First-principles data

BiSbTe3, sheet by DFT (PBE) → ionization energy 5.21 eV
β-mercury sulfide (F-43m, #216) by hybrid DFT (HSE06) → calculated E_g 0.43 eV; vs expt.: HgS (F-43m): optical gap = 0.54 eV (film, absorption edge from transmission and reflection)
MoWGeSi₃ (P4mm, #99), neutral antisite W on the Mo sublattice, supercell size: 24 atoms by DFT (PBEsol) → N(E) within ~0.4 eV of E_F 0.157 states/eV per atom
SnSb₂Te₄ (R-3m, #166), 2D sheet, 1-layer by optB88-vdW → ionization energy 5.16 eV
Hf₃Sn₄GeN₈ (Pm, #6) by PET-OMat-S (machine-learned potential) → bulk modulus K 79 GPa
InLiAsCl (R3m, #160), Se substitutional on Cl, sublattice concentration 1/7 by MACE-MPA-0+D3(BJ) (machine-learned potential) → energy of substitution 1.18 eV
SnCdMg₃SiO₈ (R3m, #160) by DFT (PBEsol) → atomic volume 11.1 Å^3/atom
Sn₂S₃Se (Pmc2₁, #26) by PBE+D3(BJ) → atomic volume 23.4 Å^3/atom
In₂CS (P3m1, #156) by HSE06+D4 → calculated E_g 0.47 eV
GeSi3 (P2/m) by HSE06@PBE → calculated minimum direct energy gap 0.978 eV
W4Ge3Si5 (Amm2), neutral Si-on-W antisite (next to 2 Ge and 8 Si), 24-atom cell, from the pure elements by rev-vdW-DF2 → formation energy E_f 4.20 eV
AlGa₃As₄(010) surface (Cm, #8), t_film = 7.9 Å by PBE0@PBE → calculated E_g 2.73 eV; vs expt.: Ga0.75Al0.25As (alloy, F-43m): band gap = 1.81 eV (film, 300 K, direct, reflectivity)
bct indium by DFT (PBE) → theoretical density 6.938 g/cm³, average nearest-neighbor distance 3.350 Å, mean In–neighbor distance (12 nearest neighbors) 3.391 Å; vs expt.: density = 7.3 g/cm³ (distorted fcc)
Pt₅PdGe₃(010) surface (Amm2, #38), t_film = 5.8 Å by DFT (PBEsol) → calculated E_g 0.00 eV
CuBiSCl2 (Cmcm), (100) surface, 4.0 Å film by PET-MAD-S 1.6 (machine-learned potential) → surface energy per unit area 0.20 J m⁻²
CuYAs₂(100) surface (P4/nmm, #129), t_film = 7.7 Å by DFT (PBEsol) → surface energy per unit area 1.26 J m⁻²